Calculations on anhydrite II (CaSO4) ((010) in-plane biaxial strain of -3%) with AM05 yield a theoretical band gap of 6.4 eV.
Calculations on Te3MoO12 in P4 (on the lattice of W3MoO12) with r2SCAN meta-GGA yield a theoretical smallest direct gap of 0.909 eV.
Calculations on AlBNP in No. 187 ((0001) in-plane biaxial strain of -1.6%) with HSE06@PBE yield a theoretical band gap of 1.1 eV.
Calculations on AlLiPI in No. 186 with DFT (PBEsol) yield a volume of 26 Å³/atom.
With GFN1-xTB (tight binding), we obtain for SnMoW2S8 in No. 187 (remark: doubtful: it relaxed to a cell whose proportions differ from the given one's by over 8%) a lowest optical phonon at the zone centre (negative if imaginary) of 11.57 cm⁻¹.
With MACE-MPA-0 (machine-learned potential), we obtain for As2O5 in Fdd2 a volume of 17 Å³/atom. Experiment gives As2O5 (P212121) a volume of 12.07 Å³/atom (diffraction).
With SevenNet-l3i5 (machine-learned potential), we obtain for TaTiCN in No. 160 a volume of 11 Å³/atom.
With LAK, we obtain for Ta5NbSb2 in P-4m2 (-1% biaxial strain in the (001) plane) a volume of 19 Å³/atom.
With DFT-LDA, we obtain for Ta6ZrC7 in No. 166 ((0001) in-plane biaxial strain of +1.5%) a density of states within about 0.4 eV of the Fermi level of 0.299 states/eV per atom.
Calculations on rock-salt SnTe in Fm-3m (on the lattice of BiTe) with DFT (PBEsol) yield a mean distance to the nearest neighbour of 3.195 Å and a mean distance from the Sn site to its 6 nearest neighbours of 3.195 Å.
With DFT (PBE), we obtain for HfGeO4 in No. 115 (at p = 3 GPa) a lowest optical phonon at the zone centre (negative if imaginary) of -45.62 cm⁻¹.
Calculations on SnTiS4 in No. 82 with r2SCAN meta-GGA yield an electron effective mass of 0.68 m_e.
Calculations on AlGaInP3 in No. 8 (at p = 2 GPa) with r2SCAN meta-GGA yield a hole mass (harmonic mean over directions) of 0.297 m_e.
With PET-MAD-S 1.6 (machine-learned potential), we obtain for CaSrAsBr in No. 123 a lowest optical phonon at the zone centre (negative if imaginary) of 76.74 cm⁻¹.
Calculations on SiS2 in No. 205 with PBE+D3(BJ) yield a density of 3.342 g/cm³, a mean distance to the nearest neighbour of 2.323 Å, a lattice constant a of 5.680 Å and a shortest distance from Si to another atom of 2.323 Å. When SiS2 (Ibam) is measured, the density is 2020 kg/m³, or 2.02 g/cm³ (298 K).
Calculations on ZnCdMg2Te4 in No. 6 with MACE-MPA-0 (machine-learned potential) (remark: without LO-TO splitting) yield a highest zone-center phonon of 241 cm-1.
Calculations on bcc Fe ((001) in-plane biaxial strain of +1%) with EAM (force field) yield a volume of 12 Å³/atom. In experiments on unstrained Fe (Im-3m), the volume is 11.77 Å³/atom (300 K, diffraction).
With r2SCAN meta-GGA, we obtain for TaGaBa2O6 in No. 123 ((100) in-plane biaxial strain of +1.2%) a lowest optical phonon at the zone centre (negative if imaginary) of -41.23 cm⁻¹.
With PBEsol+SOC, we obtain for Hg4S2SeTe in No. 47 a density of states within about 0.2 eV of the Fermi level of 0.449 states/eV per atom.
With DFT (PBE), we obtain for GeSi4C4Sn in No. 44 ((001) in-plane biaxial strain of +3%) (remark: doubtful: the k-mesh, or the interpolation on it, may be too coarse) a density of states within about 0.2 eV of the Fermi level of 0.141 states/eV per atom.
Calculations on TlSbHf2O6 in No. 38 with DFT (PBEsol) yield a formation energy of -2.6 eV/atom.
With PET-MAD-S 1.6 (machine-learned potential), we obtain for Ga3In3As5Sb in No. 8 (uniaxial [010] strain of +1.5%) a volume of 27 Å³/atom.
With MACE-MPA-0 (machine-learned potential), we obtain for CrZrTiN3 in No. 156 a shear modulus (Hill average) of 115.7 GPa, a Young's modulus (Hill average) of 299.5 GPa, an elastic constant C11 of 389.9 GPa, an elastic constant C12 of 161.3 GPa, an elastic constant C13 of 173.0 GPa and an elastic constant C33 of 383.9 GPa.
Calculations on Mg2ZnO3 in I4/mmm (+1.5% shear strain between [001] and [110]) with HSE06@PBE yield a theoretical smallest direct gap of 5.042 eV.